Q: What does DFT (r2SCAN) give for CaY2O4 (No. 227)?
A: The longitudinal speed of sound in a polycrystal is 6.647 km/s, the transverse speed of sound in a polycrystal is 3.415 km/s and the elastic Debye temperature is 453.3 K.

Task: estimate the DFT (r2SCAN) result for the RbCuCl3(100) surface (No. 139) (t_film = 13.6 Å).
Answer: surface energy 0.20 J/m2

Task: estimate the DFT-PBEsol result for ScHfIrCo (F-43m).
Answer: energy of formation -0.70 eV/atom

Task: estimate the BEEF-vdW result for the CaZnTeO5(110) surface (No. 15) (t_film = 10.1 Å).
Answer: electron affinity 4.12 eV

Task: estimate the SevenNet-0 (machine-learned potential) result for a neutral titanium-on-iridium antisite (TiIr) (site 3 of 3) in La2TiIr4P3 (No. 115) (30-atom supercell, referenced to the pure elements).
Answer: defect formation energy 1.49 eV

Q: What does hybrid DFT (HSE06) give for Hg5O4Cl2 (Ibam)?
A: The theoretical widest gap near the Fermi level is 1.428 eV and the theoretical gap between filled and empty levels is 1.428 eV.

Q: What does TM give for a niobium substitutional on tantalum (NbTa) in TaIrCoAl (No. 99) (1-in-8 replacement)?
A: The density of states within about 0.4 eV of the Fermi level is 0.621 states/eV per atom.

Q: What does DFT (r2SCAN) give for a neutral Co vacancy in IrCoNiAl3 (Amm2) (24-atom cell, from the pure elements)?
A: The defect formation energy is 1.01 eV.

Q: What does DFT-PBEsol give for a neutral Mn vacancy in UMnO4 (Imma) (24-atom cell)?
A: The net spin moment of the cell is 13 μB and the largest spin moment on one atom is 3.801 μB.

Q: What does optB86b-vdW give for As substituting for Mg in MgSiO3 post-perovskite (Cmcm) (1 in 6)?
A: The theoretical widest gap near the Fermi level is 3.393 eV and the theoretical gap between filled and empty levels is 0.718 eV.
As measured, undoped MgSiO3 (enstatite, Pbca) has a band gap of 8.8 eV (300 K, normal-incidence specular reflectance).

Task: estimate the DFT (r2SCAN) result for a scandium substitutional on tungsten (Sc_W) in inverse trirutile WV2O6 (1-in-4 replacement).
Answer: density of states within about 0.4 eV of the Fermi level 0.349 states/eV per atom, spin polarisation near the Fermi level 99.54 %, net spin moment of the cell 13 μB and largest spin moment on one atom 1.516 μB

Q: What does r2SCAN+SOC give for SrPtZn (Pnma)?
A: The density of states within about 0.4 eV of the Fermi level is 0.321 states/eV per atom.

Q: What does r2SCAN+rVV10 give for the (010) surface of MnBiSe2Br (Pnma) (8.0 Å film) (remark: not the ground state)?
A: The ionization energy is 5.45 eV.

Q: What does DFT-PBEsol give for IrCoPtAl (No. 99)?
A: The density of states within about 0.4 eV of the Fermi level is 0.824 states/eV per atom, the spin polarisation near the Fermi level is -43.40 % and the largest spin moment on one atom is 1.898 μB.

Task: estimate the GFN1-xTB (tight binding) result for S substituting for As (site 1 of 2) in B4PAs2Sb (Cm) (1 in 12).
Answer: theoretical widest gap near the Fermi level 1.087 eV and theoretical gap between filled and empty levels 0.000 eV

Task: estimate the r2SCAN+rVV10 result for a two-dimensional (2D) nanosheet of ordered GeS1.5Te0.25Se0.25.
Answer: density of states within about 0.4 eV of the Fermi level 0.161 states/eV per atom

Task: estimate the DFT (r2SCAN) result for the Fe2NiB(010) surface (No. 62) (t_film = 9.8 Å).
Answer: net moment 1.32 μB/atom

Task: estimate the DFT-PBEsol result for a neutral indium vacancy (VIn) in Nb5In (No. 123) (24-atom host supercell, In-rich regime).
Answer: defect formation energy 2.66 eV

Task: estimate the BLYP result for the CaHg2(11-20) surface (No. 191) (t_film = 12.2 Å).
Answer: surface energy 0.74 J/m2

Task: estimate the N12 result for the SrTeO4(001) surface (No. 15) (t_film = 8.2 Å).
Answer: electron affinity 4.15 eV

Task: estimate the DFT (r2SCAN) result for the SrSbAsO6(11-20) surface (No. 149) (t_film = 5.1 Å).
Answer: surface energy 0.93 J/m2

Q: What does vdW-DF-cx give for the (100) surface of Hg3STe2 (Imm2) (6.7 Å film)?
A: The theoretical band gap is 0.75 eV.

Task: estimate the DFT-PBEsol result for the ZrNiGe(010) surface (No. 62) (t_film = 3.9 Å).
Answer: work function 4.38 eV

Task: estimate the DFT (r2SCAN) result for PdAuSn4 (P4/mmm).
Answer: density of states within about 0.4 eV of the Fermi level 0.402 states/eV per atom

Task: estimate the N12 result for the ScCoCuIn(110) surface (No. 216) (t_film = 8.8 Å).
Answer: density of states within about 0.2 eV of the Fermi level 0.809 states/eV per atom and largest spin moment on one atom 0.001 μB

Task: estimate the DFT (r2SCAN) result for LaCoPO (P4/nmm).
Answer: net moment 0.14 μB/atom
As measured, it has a saturation moment per atom of 0.075 μB (1111-type tetragonal, powder, 5 K, SQUID dc magnetization).

Q: What does optPBE-vdW give for a neutral platinum-on-nickel antisite (PtNi) (site 4 of 8) in FePtPd2Ni12 (No. 25) (32-atom host supercell) (remark: doubtful)?
A: The net spin moment of the cell is 22.38 μB.

Task: estimate the DFT (r2SCAN) result for a hafnium substitutional on tantalum (HfTa) (3-fold site) in Ta2NbN3 (No. 174) (1-in-12 replacement).
Answer: lattice constant a 5.221 Å, lattice constant c 2.919 Å, mean distance from the doped site to its 3 nearest neighbours 2.080 Å and change in volume per atom 0.353 %

Q: What does DFT-PBEsol give for Ta4W2Mo3 (No. 164)?
A: The elastic constant C33 is 386.9 GPa, the elastic constant C44 is 114.4 GPa and the Poisson's ratio (Hill average) is 0.323.

Q: What does DFT-PBEsol give for the Rh2Ni(10-10) surface (No. 164) (t_film = 4.6 Å)?
A: The mean distance to the nearest neighbour is 2.406 Å, the distance between the film's outermost nuclei is 3.523 Å and the shortest distance between two atoms is 2.315 Å.

Task: estimate the hybrid DFT (HSE06) result for the MnFe3Ni(110) surface (No. 107) (t_film = 3.9 Å) (remark: doubtful: it includes the strain energy of another functional's geometry).
Answer: surface energy 1.83 J/m2

Q: What does r2SCAN+SOC give for the YRuSi(100) surface (No. 129) (t_film = 6.2 Å)?
A: The density of states within about 0.2 eV of the Fermi level is 0.692 states/eV per atom.